Simulation summary

| Compound | Symmetry | Case | Theory | Remark | Result | measured |
|---|---|---|---|---|---|---|
| MgPbO₂ | P4/nmm | Pb_Mg⁰ defect, supercell size: 32 atoms | PBEsol | - | theoretical largest eigenvalue gap in the neighborhood of the Fermi level 1.829 eV; theoretical HOMO-LUMO gap 1.829 eV | - |
| CuAu-type InGaP₂ | - | - | PBEsol | - | theoretical largest eigenvalue gap in the neighborhood of the Fermi level 0.902 eV; theoretical HOMO-LUMO gap 0.902 eV | In0.5Ga0.5P (alloy): band gap = 1.99 eV (13 K, direct) |
| CaZrTa₂O₈ | C2 | V_O⁰ defect (site 2 of 4), supercell size: 24 atoms | PBE0@PBE | doubtful | theoretical largest eigenvalue gap in the neighborhood of the Fermi level 3.264 eV | - |
| Al₂CS | R3m | As_C defect, -2% biaxial strain in the (0001) plane (indexed on the ordered cell), 1 in 7 | PBE | - | theoretical largest eigenvalue gap in the neighborhood of the Fermi level 0.642 eV; theoretical HOMO-LUMO gap 0.000 eV | - |
| LuAgV₄O₁₂ | P1̄ | Va_O⁰ defect (site 6 of 6), supercell size: 36 atoms | PBE+U | doubtful | theoretical largest eigenvalue gap in the neighborhood of the Fermi level 1.160 eV | - |
| InGa₂AlO₆ | R3 | - | LDA | - | theoretical largest eigenvalue gap in the neighborhood of the Fermi level 2.547 eV; theoretical HOMO-LUMO gap 2.547 eV | - |
| orthorhombic barium disilicide | - | V_Si⁰ defect (site 3 of 3), supercell size: 24 atoms | HSE06 | doubtful | theoretical largest eigenvalue gap in the neighborhood of the Fermi level 0.714 eV | undoped BaSi2 (Pnma): band gap = 1.24 eV (diffuse reflectance) |
| Be₅ZnO₆ | Cm | V_O⁰ defect (site 1 of 6), supercell size: 36 atoms | PBE0+D4 | - | theoretical largest eigenvalue gap in the neighborhood of the Fermi level 4.988 eV; theoretical HOMO-LUMO gap 4.988 eV | - |
| MgCdS₂ | P3m1 | Cd_Mg⁰ defect, supercell size: 36 atoms | LDA | - | theoretical largest eigenvalue gap in the neighborhood of the Fermi level 1.576 eV; theoretical HOMO-LUMO gap 1.576 eV | - |
| Sn₂GeSiO₈ | Pmmm | Ge_Sn⁰ defect (site 2 of 2), supercell size: 24 atoms | HSE06@PBE | - | theoretical largest eigenvalue gap in the neighborhood of the Fermi level 2.668 eV; theoretical HOMO-LUMO gap 2.668 eV | - |
| SiGeO₄ | Pnc2 | Si_Ge⁰ defect, supercell size: 24 atoms | HSE06@PBE | - | theoretical largest eigenvalue gap in the neighborhood of the Fermi level 5.404 eV; theoretical HOMO-LUMO gap 5.404 eV | - |
| Ge₃Si₃N₈ | R3 | Si_Ge⁰ defect, supercell size: 28 atoms | HSE06@PBE | - | theoretical largest eigenvalue gap in the neighborhood of the Fermi level 4.612 eV; theoretical HOMO-LUMO gap 4.612 eV | - |
| silicon dioxide | P1 | B_Si defect (site 2 of 4), 1/8 substitution | PBEsol | - | theoretical largest eigenvalue gap in the neighborhood of the Fermi level 5.621 eV; theoretical HOMO-LUMO gap 0.028 eV | undoped SiO2 (phase not stated): band gap = 9.0 eV (indirect) |
| LiPSe₂ | Cc | I_Se defect (2-fold site), +2.4% biaxial strain in the (100) plane (indexed on the ordered cell), 1 in 16 | HSE03 | - | theoretical largest eigenvalue gap in the neighborhood of the Fermi level 0.438 eV; theoretical HOMO-LUMO gap 0.000 eV | - |
| InGa₃Al₂N₆ | Pm | - | SCAN | - | theoretical largest eigenvalue gap in the neighborhood of the Fermi level 1.820 eV; theoretical HOMO-LUMO gap 1.820 eV | - |
| cubic BaSnO3 | Pm-3m | Sr substituting for Ba, 1 in 8 | HSE06@PBE | - | theoretical largest eigenvalue gap in the neighborhood of the Fermi level 2.587 eV; theoretical HOMO-LUMO gap 2.587 eV | undoped BaSnO3 (cubic perovskite, Pm-3m): band gap = 2.97 eV (single crystal, 300 K, STEM-EELS) |
| MgZn₂O₃ | P3m1 | - | LDA | - | theoretical largest eigenvalue gap in the neighborhood of the Fermi level 1.440 eV; theoretical HOMO-LUMO gap 1.440 eV | MgZn2O3 (alloy, P63mc): band gap = 3.99 eV (film, optical transmission) |
| wurtzite AlAs | P63mc | neutral Al-on-As antisite, 72-atom cell | HSEsol | - | theoretical largest eigenvalue gap in the neighborhood of the Fermi level 0.724 eV | undoped AlAs (F-43m): band gap = 2.13 eV (indirect) |
| antimony selenobromide | Pnma | Te_Br defect, 1/8 substitution | LDA | doubtful: the moment doesn't fit the electron count, so bands are partly filled on this k-mesh | theoretical largest eigenvalue gap in the neighborhood of the Fermi level 0.787 eV; theoretical HOMO-LUMO gap 0.000 eV | undoped SbSeBr (Pnma): band gap = 1.92 eV (single crystal, photoconductivity spectrum) |
| tetragonal PbTiO3 | P4mm | Cl substituting for O (next to 1 Ti), 5.56% Cl | HSEsol | doubtful: the step to a band edge, which was taken from another method's bands, may not hold here | theoretical largest eigenvalue gap in the neighborhood of the Fermi level 1.929 eV; theoretical HOMO-LUMO gap 0.203 eV | - |
| CuCrS2 | R3m | - | optB88-vdW | - | theoretical largest eigenvalue gap in the neighborhood of the Fermi level 0.248 eV; theoretical HOMO-LUMO gap 0.248 eV | CuCrS2 (R3m): band gap = 0.83 eV (nanostructure, UV-vis-NIR absorption) |
| Ga₅AlN₆ | P3m1 | O_N defect (site 3 of 6), x_O = 16.7% | PBEsol | - | theoretical largest eigenvalue gap in the neighborhood of the Fermi level 0.810 eV; theoretical HOMO-LUMO gap 0.000 eV | - |
| Tl₃AsSe₂S | Cm | S_Se⁰ defect, supercell size: 28 atoms | HSE06@PBE | - | theoretical largest eigenvalue gap in the neighborhood of the Fermi level 1.513 eV; theoretical HOMO-LUMO gap 1.513 eV | - |
| In₂GaAlN₄ | P2₁ | - | HSE06 | - | theoretical largest eigenvalue gap in the neighborhood of the Fermi level 1.919 eV; theoretical HOMO-LUMO gap 1.919 eV | - |
| lanthanum aluminum oxide | Imma | V_O⁰ defect (site 2 of 2), supercell size: 40 atoms | PBEsol | - | theoretical largest eigenvalue gap in the neighborhood of the Fermi level 2.213 eV; theoretical HOMO-LUMO gap 1.438 eV | undoped LaAlO3 (amorphous): band gap = 5.6 eV |
| CdZnNbVO7 | P1 | - | B3LYP | - | theoretical largest eigenvalue gap in the neighborhood of the Fermi level 4.661 eV; theoretical HOMO-LUMO gap 4.661 eV | - |
| Be₃MgO₄ | I4̄2m | Ga_Mg defect, 1/8 substitution | HSE06 | - | theoretical largest eigenvalue gap in the neighborhood of the Fermi level 5.622 eV; theoretical HOMO-LUMO gap 1.071 eV; net magnetic moment of the simulation cell (spin only) 1 Bohr magnetons; maximum atom-resolved spin moment 0.137 Bohr magnetons | - |
| zinc silicon nitride | P3m1 | Siᵢ⁰ defect, biaxially strained by -0.75% in the (0001) plane (ordered-cell indices), supercell of 36 atoms | HSE06@PBE | - | theoretical largest eigenvalue gap in the neighborhood of the Fermi level 1.490 eV; theoretical HOMO-LUMO gap 1.490 eV | - |
| CdHgSSe | R3m | Cdᵢ⁰ defect, supercell size: 28 atoms | PBE | - | theoretical largest eigenvalue gap in the neighborhood of the Fermi level 0.369 eV; theoretical HOMO-LUMO gap 0.369 eV | - |
| gallium(II) sulfide | - | Zn_Ga defect in a sheet, 1/18 substitution | PBE0@PBE | - | theoretical largest eigenvalue gap in the neighborhood of the Fermi level 2.245 eV; theoretical HOMO-LUMO gap 1.505 eV; net magnetic moment of the simulation cell (spin only) 1 Bohr magnetons; maximum atom-resolved spin moment 0.134 Bohr magnetons | - |
| MgScAlO₄ | R3m | - | HSEsol | - | theoretical largest eigenvalue gap in the neighborhood of the Fermi level 5.801 eV; theoretical HOMO-LUMO gap 5.801 eV | - |
| Be₂GeSiAs₄ | I4̄ | Te_As defect, 1/16 substitution | LDA | - | theoretical largest eigenvalue gap in the neighborhood of the Fermi level 0.452 eV; theoretical HOMO-LUMO gap 0.000 eV | - |